{"formula": "monoclinic titanium chloride (TiCl4)", "sg": "No. 13", "case": "with the lattice vectors of HfCl4", "xc": "r2SCAN+rVV10", "theoretical band gap [eV]": 2.67}
{"formula": "IrRhCo8", "sg": "P3m1", "case": "-0.75% biaxial strain in the (0001) plane", "xc": "GGA-PBE", "lattice constant a [Å]": 2.568, "lattice constant c [Å]": 20.45, "density [g/cm³]": 10.90, "mean distance to the nearest neighbour [Å]": 2.495, "shortest distance from Ir to its first shell of neighbours [Å]": 2.568, "longest distance from Ir to its first shell of neighbours [Å]": 2.625}
{"formula": "PdNiGeSi", "sg": "Pm", "case": "+5.4% shear strain between [100] and [010]", "xc": "GGA-PBEsol", "density of states within about 0.2 eV of the Fermi level [states/eV per atom]": 0.264}
{"formula": "monoclinic AsB3O6", "sg": "No. 5", "xc": "WC", "remark": "doubtful: it includes the strain energy of another functional's geometry", "formation energy [eV per atom]": -2.12}
{"formula": "trigonal TaSi4C3Ge2", "sg": "No. 156", "case": "1 GPa", "xc": "rVV10", "density of states within about 0.2 eV of the Fermi level [states/eV per atom]": 0.293}
{"formula": "cubic CoMo intermetallic", "sg": "No. 221", "xc": "revTPSS", "volume [Å³ per atom]": 13.2}
{"formula": "tetragonal nickel oxide (NiO)", "sg": "No. 131", "xc": "GGA-PBE", "volume [Å³ per atom]": 10.1, "expt.": "NiO (Fm-3m): volume 9.12 Å³/atom (diffraction)"}
{"formula": "Gd2NClI2", "sg": "P-4m2", "xc": "HSE", "theoretical band gap [eV]": 1.02}
{"formula": "chlorargyrite (AgCl)", "case": "-3% isotropic strain within the (111) plane", "xc": "MACE-MPA-0 (machine-learned potential)", "volume [Å³ per atom]": 21.9, "expt.": "unstrained AgCl (Fm-3m): volume 21.33 Å³/atom (diffraction)"}
{"formula": "monoclinic cobalt chromium niobium oxide (Co2Cr2Nb2O9)", "sg": "No. 9", "xc": "PBE+U", "formation energy [eV per atom]": -2.26}
{"formula": "orthorhombic Al4P2AsSb", "sg": "No. 25", "case": "ε_[010] = +2%, uniaxial", "xc": "PBEsol0", "theoretical band gap [eV]": 1.78}
{"formula": "rhombohedral AuIn2 intermetallic", "sg": "No. 160", "xc": "vdW-DF-cx", "remark": "doubtful: it includes the strain energy of another functional's geometry", "formation energy [eV per atom]": -0.05, "expt.": "AuIn2 (Fm-3m): formation enthalpy -18 kcal/mol (298.15 K)"}
{"formula": "monoclinic tantalum molybdenum vanadium carbide (Ta2MoVC4)", "sg": "No. 12", "case": "+2% isotropic strain within the (001) plane", "xc": "GGA-PBE", "volume [Å³ per atom]": 10.7}
{"formula": "Cd2Hg2ZnTe5", "sg": "R3m", "case": "-0.75% biaxial strain in the (0001) plane", "xc": "MACE-MPA-0 (machine-learned potential)", "energy relative to the unstrained cell [meV/atom]": 0.867, "mean in-plane stress, positive in tension [GPa]": -0.526}
{"formula": "ZnGa2Se4", "sg": "Fmm2", "xc": "GGA-PBEsol", "energy relative to the I-4 order [meV/atom]": 5.744}
{"formula": "Al4AsPN2", "sg": "P-42m", "xc": "GGA-PBEsol", "theoretical band gap [eV]": 0.00}
{"formula": "hexagonal close-packed Nb", "xc": "GGA-PBEsol", "density of states within about 0.2 eV of the Fermi level [states/eV per atom]": 1.351}
{"formula": "monoclinic Al5BN3P3", "sg": "No. 8", "xc": "GGA-PBEsol", "mean distance from the Al site to its first shell of neighbours [Å]": 2.117}
{"formula": "trigonal Y2Bi2PCl", "sg": "No. 156", "xc": "r2SCAN+D3(BJ)", "lattice constant a [Å]": 3.917, "lattice constant c [Å]": 26.12, "density [g/cm³]": 6.335, "mean distance to the nearest neighbour [Å]": 2.923}
{"formula": "orthorhombic lithium molybdenum iron phosphide (Li4MoFe3P4)", "sg": "No. 38", "case": "-3% equibiaxial strain in (100), other strain components zero", "xc": "DFT-LDA", "net magnetic moment [μB per atom]": 0.17}
{"formula": "trigonal ordered MoS1.5Se0.5", "sg": "No. 156", "case": "-3% strain along the [0001] axis, no transverse cell relaxation", "xc": "vdW-DF-cx", "hole mass (harmonic mean over directions) [m_e]": 0.675, "energy relative to the unstrained cell [meV/atom]": 3.564, "uniaxial stress, positive in tension [GPa]": -2.344}
{"formula": "orthorhombic Hg2Zn3SeTe4", "sg": "No. 44", "case": "+1.5% isotropic strain within the (001) plane", "xc": "PET-OMat-S (machine-learned potential)", "energy relative to the unstrained cell [meV/atom]": 2.077, "mean in-plane stress, positive in tension [GPa]": 0.710}
{"formula": "Pb2CaTa3O9", "sg": "P4/mmm", "case": "+1% biaxial strain in the (001) plane", "xc": "PET-MAD-S 1.6 (machine-learned potential)", "volume [Å³ per atom]": 13.4}
{"formula": "cubic NiAl intermetallic", "sg": "No. 221", "case": "with the lattice vectors of PdAl", "xc": "GGA-PBEsol", "net magnetic moment [μB per atom]": 0.00}
{"formula": "rhombohedral Hf2PtNiSn2 intermetallic", "sg": "No. 160", "case": "+0.75% isotropic strain within the (0001) plane", "xc": "GGA-PBEsol", "volume [Å³ per atom]": 19.8}
{"formula": "orthorhombic barium strontium titanium oxide (Ba2SrTi3O9)", "sg": "No. 65", "case": "ε_[010] = -1.2%, uniaxial", "xc": "rigid-ion Morse (force field)", "volume [Å³ per atom]": 12.5}
{"formula": "monoclinic Li3Cr3SiO8", "sg": "No. 3", "xc": "r²SCAN", "net magnetic moment [μB per atom]": 0.20}
{"formula": "trigonal ordered MoSe0.25Te1.75", "sg": "No. 156", "case": "ε_[1-100] = -1%, uniaxial", "xc": "DFT-LDA", "remark": "doubtful", "mean electron effective mass [electron masses]": 0.54}
{"formula": "hexagonal RhCu intermetallic", "sg": "No. 187", "xc": "SevenNet-l3i5 (machine-learned potential)", "elastic constant C44 [GPa]": 46.48}
{"formula": "cubic Li6AsO5Cl", "sg": "No. 216", "case": "+0.75% isotropic strain within the (001) plane", "xc": "rSCAN", "volume [Å³ per atom]": 11.6}
{"formula": "hcp Hf", "sg": "No. 194", "xc": "GGA-PBE", "resistivity times mean free path, ρλ (in the basal plane) [10⁻¹⁶ Ω m²]": 15.12, "resistivity times mean free path, ρλ (along c) [10⁻¹⁶ Ω m²]": 11.88, "Poisson's ratio (Hill average)": 0.282, "longitudinal speed of sound in a polycrystal [km/s]": 3.730, "transverse speed of sound in a polycrystal [km/s]": 2.057, "elastic Debye temperature [K]": 241.3, "expt.": "Poisson's ratio 0.26 (hcp, 298 K), longitudinal speed of sound 3840 m/s (polycrystal), transverse speed of sound 2000 m/s (hcp), Debye temperature 252 K (compiled low-temperature limit)"}
{"formula": "rhombohedral calcium palladium germanide (Ca2Pd3Ge)", "sg": "No. 166", "xc": "r²SCAN", "volume [Å³ per atom]": 18.7}